TiOsSi (#189) by r²SCAN -> volume per atom 13.9 A^3/atom
RhAsS (#198) by r2SCAN+rVV10 -> magnetization M 0.00 Bohr magnetons per atom
Li₆PtS₂ (#71) by GGA-PBE -> magnetization M 0.00 Bohr magnetons per atom
BaAl₂Ge₂ (001) surface (#139) by GGA-PBE -> work function Φ 1.85 eV
CsNaBiF₇ (#160) by HSEsol -> formation energy per atom -2.32 eV atom⁻¹
KPd₂Ge₂ (#139) by r²SCAN -> bulk modulus B 42 GPa
MgPdPtCu (#139) by r²SCAN -> formation energy per atom -0.52 eV atom⁻¹
Li₈Sr₂Ga₉ (#146) by r²SCAN -> formation energy per atom -0.37 eV atom⁻¹
CsPbI₂Br perovskite (#123) by r2SCAN+rVV10 -> volume per atom 46.4 A^3/atom; vs measured: CsPbI2Br (P21/m): volume 48.16 Å³/atom (295 K, diffraction)
Mn₂Sb₆Se₁₁ (#164) by r2SCAN+rVV10 -> formation energy per atom -0.39 eV atom⁻¹
Na₃Ag₂V₃F₂₂ (#2) by r2SCAN+U+rVV10 -> formation energy per atom -2.58 eV atom⁻¹
Ru2TiSi (Fm-3m) by r²SCAN -> mass density 8.72 g cm⁻³, atomization energy per atom 6.45 eV atom⁻¹
Lu₂CdSnO₆ (#6) by r2SCANh -> volume per atom 12.6 A^3/atom
BaFe2O4 (P6322) by r2SCAN+U -> mass density 4.56 g cm⁻³; vs measured: BaFe2O4 (hexagonal, P63/mmc): density 4.78 g/cm³ (298 K, X-ray)
GdPtPb (P-62m) by r²SCAN -> maximum on-site magnetic moment 7.09 Bohr magnetons, volume magnetization μ0M 0.00 T, modulus of the electron spin polarization P(EF) 0.0 %, E(lowest non-FM order) − E(FM) -1 meV per magnetic atom
Ba₂FeNbO₆ (#225) by r2SCAN+U -> mass density 6.44 g cm⁻³, formation energy with respect to competing phases -47 meV atom⁻¹
Cs2HfSe3 (C2/m) by GGA-PBE -> magnetization M 0.00 Bohr magnetons per atom
TaPO2N2 (I41md) by r2SCAN+rVV10 -> mass density 7.42 g cm⁻³, formation energy with respect to competing phases 17 meV atom⁻¹, atomization energy per atom 6.33 eV atom⁻¹
Zn3TeO6 (R-3) by GGA-PBE -> mass density 5.92 g cm⁻³, formation energy with respect to competing phases 23 meV atom⁻¹, atomization energy per atom 3.67 eV atom⁻¹
Lu₂OsIr (#225), ISPIN = 1 by GGA-PBE -> formation energy per atom -0.52 eV atom⁻¹
Ni4FeO5 (C2/m) by r2SCAN linear response -> spin-wave bandwidth (linear response) 168 meV, linear-response Curie–Weiss temperature ΘCW -263 K, spin-wave velocity (linear response) 39.3 km/s, T_N^MFA (linear response) 581 K
chalcopyrite BeSiAs2 (I-42d) by r2SCAN+rVV10 -> magnetization M 0.00 Bohr magnetons per atom
SmMgSn₂ (#123) by r²SCAN -> volume per atom 25.3 A^3/atom
LiOsO3 (Pnna) by r²SCAN -> maximum on-site magnetic moment 1.11 Bohr magnetons, volume magnetization μ0M 0.00 T
Li₅Cr₃O₈ (#96) by r2SCAN+U (remark: the magnetic order is undecided) -> magnetization M 0.44 Bohr magnetons per atom
Hg2OCl (C2/c) by r2SCAN+rVV10 -> volume per atom 20.3 A^3/atom; vs measured: volume 20.19 Å³/atom (diffraction)
K₂AgNbS₄ (#82) by HSE -> calculated energy gap 1.84 eV
Pd₂SI₂ (#141) by r²SCAN -> mass density 5.42 g cm⁻³, formation energy with respect to competing phases 15 meV atom⁻¹, atomization energy per atom 3.08 eV atom⁻¹
CsMnCr(CN)₆ (#216) by r²SCAN -> formation energy per atom -0.05 eV atom⁻¹
ordered Cs₀.₅Rb₀.₅TaO₃ (#12) by r²SCAN -> shear modulus μ 27 GPa, E 71 GPa
BaTaO₂N (#26) by GGA-PBE -> volume per atom 14.5 A^3/atom
Rb₂GeSe₃ (#12) by GGA-PBE -> volume per atom 36.8 A^3/atom; vs measured: volume 33.99 Å³/atom (diffraction)